Simulation summary

## SbF3 [Ama2, #40]
PBE+D3 results
a-axis length: 7.154 Å
lattice constant b: 7.458 Å
c-axis length: 4.978 Å
experimental value: a = 7.26, b = 7.46, c = 4.95 Å (single crystal, single-crystal diffraction, on the paper's own axes)

## C40 VSi2
r2SCAN+rVV10 results
formation energy from the elements: -0.5 eV/atom
experimental value: formation enthalpy -125.6 kJ/mol (hexagonal)

## bcc Fe [Im-3m]
HSE06 hybrid DFT results
average volume per atom: 12 Å³/atom
experimental value: volume 11.64 Å³/atom (10 K, diffraction)

## Au2Tm [I4/mmm, #139]
AM05 results
average volume per atom: 19 Å³/atom
experimental value: volume 19.69 Å³/atom (diffraction)

## Zn3As2 [P42/nmc]
r2SCAN+rVV10 results
binding energy per atom relative to free atoms: 2.43 eV/atom

## CoBaF4 [Cmc21, #36]
r2SCAN+rVV10 results
μ_spin(Co): 2.56 μB
experimental value: ordered moment 3.4 μB (for Co, 4.7 K)

## IrSe2 [Pnma], on the r2SCAN structure
HSE06 with spin-orbit coupling results
theoretical bandgap energy: 0.7 eV
experimental value: optical gap 1.0 eV (orthorhombic, polycrystal, p-type, approximate value)

## In2Na2GeS6 [Cc, #9]
GGA-PBE results
theoretical lowest direct bandgap: 2.23 eV
experimental value: band gap 3.17 eV (powder, 298 K, UV-vis diffuse reflectance)

## FeB-type LaSi
r2SCAN+D4 results
a-axis length: 8.440 Å
lattice constant b: 4.013 Å
c-axis length: 6.060 Å
experimental value: a = 8.392, b = 3.999, c = 6.062 Å (X-ray diffraction, on the paper's own axes)

## MgSrF4 [P21, #4], r²SCAN-relaxed geometry
DD-r2SCANH with spin-orbit coupling results
theoretical lowest direct bandgap: 12.75 eV

## calcite CaCO3
HSE06 hybrid DFT results
rigidity modulus μ of the isotropic aggregate: 34.1 GPa
Young's modulus (isotropic average): 89.4 GPa
isotropic Poisson ratio ν: 0.311
C11: 155 GPa
C12: 60.7 GPa
C13: 55.4 GPa
experimental value: shear modulus 32.8 GPa (Brillouin spectroscopy), Young's modulus 88.3 GPa (polycrystal, compacted powder, extrapolated to zero porosity, four-point beam bending), Poisson's ratio 0.31 (calcite, isotropic average), C11 147.97 GPa (calcite, single crystal, 298 K), C12 54.2 GPa (calcite, single crystal), C13 53.4 GPa (calcite, single crystal, 298 K)

## 1T-ZrS2, lattice parameters and atomic positions from r2SCAN+rVV10
HSE06 hybrid DFT results
theoretical bandgap energy: 1.7 eV
experimental value: band gap 1.68 eV (n-type)

## wurtzite MgTe
revTPSS results
a-axis length: 4.602 Å
c-axis length: 7.440 Å
experimental value: a = 4.52, c = 7.33 Å (wurtzite)

## GdN [Fm-3m, #225]
r2SCAN0 results
a-axis length: 4.978 Å
experimental value: a = 4.988 Å (B1)

## C15 Zn2Hf
optB86b-vdW results
formation energy from the elements: -0.2 eV/atom

## CsDyZnTe3 [Cmcm]
revPBE+D3 results
a-axis length: 4.327 Å
lattice constant b: 16.706 Å
c-axis length: 11.494 Å
experimental value: a = 4.384, b = 16.709, c = 11.619 Å (153 K, diffraction, on the paper's own axes)

## cubic ZnKF3
DFT-LDA results
theoretical bandgap energy: 3.8 eV

## Cr2MgO4 [Fd-3m, #227]
r2SCAN0 results
average volume per atom: 10 Å³/atom
experimental value: volume 10.32 Å³/atom (293 K, diffraction)

## Ta5Ge3 [I4/mcm, #140]
r2SCAN-L results
a-axis length: 6.645 Å
c-axis length: 12.062 Å
experimental value: a = 6.6, c = 12.01 Å (α, tetragonal)

## hcp Zn
PBE+D3 results
compressional wave velocity vp: 4.35 km/s
S-wave velocity VS: 2.44 km/s
Debye characteristic temperature: 327 K
experimental value: longitudinal speed of sound 4.21 km/s (298 K), transverse speed of sound 2.44 km/s (polycrystal, 295 K), Debye temperature 308 K (calorimetric, from low-temperature specific heat)

## SnHf2C MAX phase
optB86b-vdW results
C33: 258 GPa
C44: 103 GPa
C66: 91.7 GPa

## jalpaite (CuAg3S2)
HSE06 hybrid DFT results
theoretical lowest direct bandgap: 1.06 eV
experimental value: optical gap 1.05 eV (jalpaite, I41/amd, optical reflectance)

## rocksalt EuSe
optB86b-vdW results
theoretical bandgap energy: 0.0 eV
experimental value: band gap 1.8 eV (NaCl structure, 4f7 to 4f6(5d6s) gap)

## Pd3Li2B [P4332, #212]
RPBE results
average volume per atom: 14 Å³/atom
experimental value: volume 12.83 Å³/atom (diffraction)

## L12 Mn3Ir [Pm-3m]
r2SCAN+D3 results
a-axis length: 3.798 Å
experimental value: a = 3.778 Å (L12 ordered cubic)

## B11 AgZr
GGA-PBE results
formation energy from the elements: -0.1 eV/atom

## perovskite KMgF3 [Pm-3m]
BEEF-vdW results
remark: the highest polar mode's
zone-center TO phonon frequency: 409 cm⁻¹

## orthorhombic ZnAs
r2SCAN meta-GGA results
formation energy from the elements: -0.2 eV/atom

## AuCu3-type Pd3La
r2SCAN+D4 results
a-axis length: 4.188 Å
experimental value: a = 4.225 Å (diffraction)

## chalcopyrite AlCuS2 [I-42d, #122]
revTPSS results
formation energy from the elements: -0.7 eV/atom

## defect chalcopyrite In2CdTe4, lattice parameters and atomic positions from r2SCAN+rVV10
QSGW with the vertex results
theoretical lowest direct bandgap: 1.94 eV
experimental value: smallest direct gap 1.25 eV (293 K, unpolarized, optical absorption)

## CoBr2 [P-3m1]
PBEsol+U results
remark: on the crystal relaxed again in that, with a U of 3.32 eV on Co
ε_inf: 4.50